Compound & Symmetry & Case & lab value & Method & Remark & Top optical phonon [cm⁻¹] \\
\hline
layered perovskite strontium orthotitanate & - & biaxial ε_∥ = -0.75%, (100) plane & unstrained Sr2TiO4 (I4/mmm): highest zone-centre phonon = 578 cm⁻¹ (powder, Raman) & rigid-ion Morse (force field) & without LO-TO splitting & 707 \\
Cd3Se2Te & P3m1 & +2% biaxial strain in the (0001) plane & - & DFT-LDA & without LO-TO splitting & 193 \\
InCrCN & P4/mmm, No. 123 & - & - & SevenNet-0 (machine-learned potential) & without LO-TO splitting & 556 \\
low quartz (silicon dioxide) & - & biaxial ε_∥ = -1.2%, (0001) plane & unstrained SiO2 (P3221): highest zone-centre phonon = 1157 cm⁻¹ (1.5 K, infrared reflectivity fit) & DFT (PBEsol) & without LO-TO splitting & 1137 \\
rorisite (CaFCl) & P4/nmm, No. 129 & - & - & DFT (r2SCAN) & without LO-TO splitting & 351 \\
ZrTaN2 & P-3m1 & - & - & MACE-MPA-0 (machine-learned potential) & without LO-TO splitting & 396 \\
K2TaBiO6 & Fm-3m, No. 225 & - & - & PBE+U & without LO-TO splitting & 767 \\
germanium monosulfide (GeS) & - & two-dimensional crystal & - & DFT (PBE) & without LO-TO splitting & 334 \\